Calculated properties

| Crystal | Symmetry | System | Functional | Remark | Result | experiment |
|---|---|---|---|---|---|---|
| Zr4TaAl | Amm2, #38 | - | r2SCAN | doubtful: the cell and its end members may not have kept one structure | formation energy referenced to the Cmmm phases of Ta5Al and Zr5Al 55.38 meV atom⁻¹ | - |
| La3H3I2ClBr3 | Cm | - | rVV10 | - | lowest optical-branch frequency at the BZ center (negative for an imaginary mode) 58.25 cm⁻¹ | - |
| δ-AuSn | P63/mmc, #194 | uniaxial strain ∥ [11-20]: +1% | HSE12s | doubtful: differences from other cells or methods may come from unequal k-meshes, smearings or other settings; without LO-TO splitting | ω_max(Γ) 158 cm⁻¹ | - |
| In3GaP4 | P-43m | - | PET-MAD-S 1.6 (machine-learned potential) | - | mean phonon thermal conductivity κ_ph at a temperature of 300 K 44.83 W/(m·K); average lattice thermal conductivity of the isotopically pure crystal at 300 K 45.59 W/(m·K) | - |
| RuPtO4 | Cmmm, #65 | under biaxial strain of -2.4% in the (001) plane | HISS | doubtful: the run may have ended in a false, metastable or unconverged electronic or spin state | calculated band-gap energy 0.49 eV | - |
| LiSe8 | C2/m | - | BEEF-vdW | - | volume per atom 27.7 Å³/atom | - |
| ZnSiPSb | Cc | +0.75% biaxial strain in the (001) plane | PBEsol | - | lowest optical-branch frequency at the BZ center (negative for an imaginary mode) 68.54 cm⁻¹ | - |
| beryllium peroxide | Pa-3, #205 | under biaxial strain of +2% in the (001) plane | AM05 | - | lowest optical-branch frequency at the BZ center (negative for an imaginary mode) 287.1 cm⁻¹; average ε_∞ 3.784; zero-frequency electronic refractive index (directional average) 1.945 | - |
| W4Nb3 | R3m, #160 | - | r2SCAN | - | resistivity ρ at 300 K 5.7 μΩ cm | - |
| Zr5VAu2 | P-4m2 | - | HSE06 | not the ground state | calculated band-gap energy 0.00 eV | - |
| Ti8Ni2AgPd | I4/mmm | - | r2SCAN | - | electronic density of states near the Fermi level (within about 0.4 eV) 0.728 states/eV per atom; largest normal-mode wavenumber at the simulation cell's Brillouin-zone center 317.8 cm⁻¹; formation energy referenced to the P4/mmm phases of Ti4NiPd and Ti4NiAg 8.773 meV atom⁻¹ | - |
| Ga2SeTe2 | Imm2, #44 | - | PET-MAD-S 1.6 (machine-learned potential) | - | incompressibility 26 GPa | Ga2SeTe2 (defect zincblende, semi-periodic 2D vacancy structures, F-43m): bulk modulus = 40.5 GPa (powder, 300 K, high-pressure X-ray diffraction in diamond anvil cell) |